Simulation summary

- RuCo2Ni (Cm), +2.25% shear strain between [100] and [010]: GGA-PBEsol (remark: doubtful) net moment 0.73 μB per atom
- NbCr2Se5S (Cm), +1% uniaxial strain along [010]: rev-vdW-DF2 volume 20.2 Å³ per atom
- tetragonal Co-Ni compound Co$_{3}$Ni$_{5}$ (P4/mmm): EAM (force field) (remark: without LO-TO splitting) top optical phonon 318 cm⁻¹
- trigonal hafnium carbide Hf$_{2}$C (P$\bar{3}$m1), on the lattice of Ta2C: HSE density of states within about 0.2 eV of the Fermi level 0.360 states/eV per atom, mean Fermi velocity 4.574 10⁵ m/s, shear modulus (Hill average) 112.8 GPa, Young's modulus (Hill average) 296.6 GPa, elastic constant C11 519.2 GPa, elastic constant C12 120.6 GPa
- hexagonal Ta-Ti compound TaTi$_{2}$ (P6$_{3}$/mmc): r²SCAN volume 17.2 Å³ per atom
- C17H15NO4 (P1), at 4.5 GPa: PET-OMat-S+D3(BJ) (machine-learned potential) volume 7.8 Å³ per atom [experiment: C17H15NO4 (P1) at ambient pressure: volume 10.02 Å³/atom (293 K, diffraction)]
- rhombohedral manganese vanadium gallium sulfide Mn$_{2}$V$_{3}$GaS$_{8}$ (R$\bar{3}$m): r²SCAN (remark: not the ground state) elastic constant C44 27.36 GPa, largest spin moment on one atom 4.282 μB, Poisson's ratio (Hill average) 0.357, longitudinal speed of sound in a polycrystal 5.754 km/s, transverse speed of sound in a polycrystal 2.713 km/s, elastic Debye temperature 341.0 K
- cubic Co-Ag-Al compound Co$_{3}$AgAl$_{4}$ (Im$\bar{3}$m): GGA-PBEsol elastic constant C44 122.3 GPa, largest spin moment on one atom 0.407 μB, Poisson's ratio (Hill average) 0.300, longitudinal speed of sound in a polycrystal 6.405 km/s, transverse speed of sound in a polycrystal 3.421 km/s, elastic Debye temperature 491.3 K
- orthorhombic dipotassium ditelluride (Pbam): MACE-MPA-0+D3(BJ) (machine-learned potential) volume 34.5 Å³ per atom [experiment: KTe (P63/mmc): volume 42.70 Å³/atom (diffraction)]
- orthorhombic Cu$_{2}$CdGeTe$_{4}$ (Ama2): SevenNet-l3i5 (machine-learned potential) lowest optical phonon at the zone centre (negative if imaginary) 33.69 cm⁻¹
- orthorhombic titanium vanadium ruthenium silicide Ti$_{3}$VRu$_{2}$Si$_{4}$ (Amm2): TM density of states within about 0.2 eV of the Fermi level 0.611 states/eV per atom, spin polarisation near the Fermi level 2.63 %, largest spin moment on one atom 0.888 μB
- trigonal niobium titanium tin sulfide NbTiSnS$_{6}$ (P3m1): rev-vdW-DF2 volume 20.3 Å³ per atom
- hexagonal tungsten molybdenum chromium nitride W$_{2}$Mo$_{2}$CrN$_{5}$ (P$\bar{6}$m2), P3m1 order with 18% unlike pairs: r²SCAN density 11.55 g/cm³, mean distance to the nearest neighbour 2.138 Å
- orthorhombic Co-Rh-Cu-Al compound CoRh$_{3}$Cu$_{4}$Al$_{8}$ (Imm2): r²SCAN density of states within about 0.4 eV of the Fermi level 0.121 states/eV per atom
- orthorhombic GaAlPAs (Pmm2): PBEsol+D3(BJ) volume 21.2 Å³ per atom
- cubic Pt-Ni compound Pt$_{7}$Ni (Fm$\bar{3}$m), -3% uniaxial strain along [111], other dimensions held: HSEsol net moment 0.44 μB per atom
- BaMgC2N4 (R-3m): r²SCAN mean electron mass 0.74 electron masses
- orthorhombic scandium iron carbide ScFeC$_{2}$ (Amm2): GGA-PBEsol density of states within about 0.2 eV of the Fermi level 0.539 states/eV per atom, mean Fermi velocity 2.438 10⁵ m/s, spin polarisation near the Fermi level -22.11 %, shear modulus (Hill average) 99.80 GPa, Young's modulus (Hill average) 254.8 GPa, largest spin moment on one atom 0.808 μB
- Y2Pt3PdCd2 (P3m1): r²SCAN bulk modulus 123 GPa
- Y3PdAg2 (P4/mmm), on the lattice of Y3PdZn2: MS-PBEl density of states within about 0.2 eV of the Fermi level 0.672 states/eV per atom
- Ba2Sr4N3H3 (C2/m), +0.5% biaxial strain in the (010) plane: r2SCAN+rVV10 calculated band gap 1.99 eV
- monoclinic zinc orthostannate (C2/m): MACE-MPA-0 (machine-learned potential) energy of formation -1.66 eV per atom
- tetragonal calcium iridium indium germanide Ca$_{2}$Ir$_{4}$InGe$_{3}$ (P$\bar{4}$m2), -2.4% uniaxial strain along [001]: MACE-MPA-0 (machine-learned potential) energy relative to the unstrained cell 2.468 meV/atom, uniaxial stress, positive in tension -1.664 GPa
- rhombohedral B$_{7}$As$_{3}$Sb$_{4}$ (R3): PET-OMat-S (machine-learned potential) volume 16.4 Å³ per atom